| crystal | symmetry | case | method | remark | result | experiment |
|---|---|---|---|---|---|---|
| AlGa3O6 | R3, No. 146 | neutral O vacancy (VO) (site 1 of 2), 40-site supercell | DFT (PBE) | - | calculated widest gap near the Fermi level 2.493 eV; calculated gap between filled and empty levels 2.493 eV | Al0.5Ga1.5O3 (alloy, monoclinic beta, C2/m): band gap 5.15 eV (film, XPS energy loss onset) |
| 2H-MoS2 | P63/mmc | under +1.5% of biaxial strain in the (0001) plane | PBE0 | - | calculated widest gap near the Fermi level 2.020 eV; calculated gap between filled and empty levels 2.020 eV | - |
| AlGaAs2 | P3m1, No. 156 | Pb atom occupying an Al lattice site (PbAl) (site 3 of 3), 1 out of 12 | hybrid DFT (HSE06) | doubtful: a missing or small moment may come from starting with too little spin, or none | calculated widest gap near the Fermi level 0.370 eV; calculated gap between filled and empty levels 0.000 eV; net spin moment of the cell 0.000 μB; largest spin moment on one atom 0.000 μB | - |
| AlGaIn2P4 | R3m, No. 160 | - | HSE03 | - | calculated widest gap near the Fermi level 1.520 eV; calculated gap between filled and empty levels 1.520 eV | Al0.25Ga0.25In0.5P (alloy, F-43m): band gap 2.25 eV (disordered alloy, at direct-indirect crossover composition) |
| Bi5SbSe4Te5 | P3m1, No. 156 | - | PBE+D3(BJ) | - | calculated widest gap near the Fermi level 0.299 eV; calculated gap between filled and empty levels 0.299 eV | - |
| AlGaAsSb | Pm, No. 6 | neutral As-on-Sb antisite (AsSb) (site 3 of 4), 32-site supercell | PBE0@PBE | - | calculated widest gap near the Fermi level 1.369 eV; calculated gap between filled and empty levels 1.369 eV | - |
| SnSiC2 | P3m1, No. 156 | Bi atom occupying a Sn lattice site (BiSn) (site 1 of 3), 1 out of 9 | DFT (PBEsol) | - | calculated widest gap near the Fermi level 0.671 eV; calculated gap between filled and empty levels 0.000 eV | - |
| cubic GaN | - | - | HSE06@PBE | - | calculated widest gap near the Fermi level 3.040 eV; calculated gap between filled and empty levels 3.040 eV | band gap 3.23 eV (zincblende, 298 K) |
| corundum-type In2O3 | R-3c, No. 167 | Ga atom occupying an In lattice site (GaIn), with 12.5% gallium | HSE06@PBE | - | calculated widest gap near the Fermi level 2.463 eV; calculated gap between filled and empty levels 2.463 eV | undoped In2O3 (corundum (α), R-3c): optical gap 3.7 eV |
| CdMgS2 | P3m1 | neutral Cd vacancy, 36-atom cell | PBE+D3(BJ) | - | calculated widest gap near the Fermi level 1.903 eV; calculated gap between filled and empty levels 0.000 eV | - |
| AlGa2As3 | Cm, No. 8 | neutral Ga-on-Al antisite (GaAl), 30-site supercell | hybrid DFT (HSE06) | doubtful | calculated widest gap near the Fermi level 1.502 eV | - |
| ScInN2 | P2/m | C substituting for N (site 4 of 4), 1 in 12 | DFT (PBE) | - | calculated widest gap near the Fermi level 1.045 eV; calculated gap between filled and empty levels 0.000 eV | - |
| AlLiBr4 | Cmmm, No. 65 | neutral Li-on-Al antisite (LiAl), 48-site supercell | revPBE | doubtful: the moment doesn't fit the electron count, so bands are partly filled on this k-mesh | calculated widest gap near the Fermi level 2.763 eV; calculated gap between filled and empty levels 0.000 eV | - |
| ZnMg2O3 | P-3m1, No. 164 | neutral O vacancy (VO) (next to 6 Mg), 24-site supercell | HSE06@PBE | - | calculated widest gap near the Fermi level 2.022 eV; calculated gap between filled and empty levels 1.714 eV | - |
| ZnCd2Se3 | P3m1, No. 156 | Al atom occupying a Zn lattice site (AlZn) (site 2 of 2), 1 out of 6 | AM05 | - | calculated widest gap near the Fermi level 0.487 eV; calculated gap between filled and empty levels 0.000 eV | undoped ZnCd2Se3 (alloy, P63mc): band gap 1.99 eV (295 K, photoluminescence) |
| Cu2GaAlO4 | C2/m | neutral Cu vacancy, under +2.4% of biaxial strain in the (10-10) plane, 32-atom cell | DFT-LDA | - | calculated widest gap near the Fermi level 1.603 eV; calculated gap between filled and empty levels 0.000 eV | undoped CuAl0.5Ga0.5O2 (alloy, R-3m): band gap 2.84 eV (optical absorption) |